[r2SCAN meta-GGA] Cd2Al3GaSe8 (C2, #5): volume per atom = 26.0 Å3/atom
[DFT (PBE)] Hf4CN3 (C2/m, #12): volume per atom = 11.9 Å3/atom
[PET-OMat-S (machine-learned potential)] Na3As-type trirubidium arsenide (P6_3/mmc, #194): volume per atom = 45.1 Å3/atom
[MACE-MPA-0 (machine-learned potential)] diamond-cubic Ge (Fd-3m): volume per atom = 23.4 Å3/atom [experiment: volume 22.64 Å³/atom (298 K, diffraction)]
[PET-OMat-S+D3(BJ) (machine-learned potential)] ZnGeN2 (R3m): volume per atom = 11.7 Å3/atom [experiment: ZnGeN2 (Pna21): volume 11.40 Å³/atom (diffraction)]
[GFN1-xTB (tight binding)] GaAl3PAs3 (Pm, #6): volume per atom = 22.0 Å3/atom
[PET-OMat-S (machine-learned potential)] Sn2GeSi9 (Cm, #8): volume per atom = 22.9 Å3/atom
[RPBE] beta-cobalt metal: volume per atom = 11.3 Å3/atom [experiment: volume 11.13 Å³/atom (diffraction)]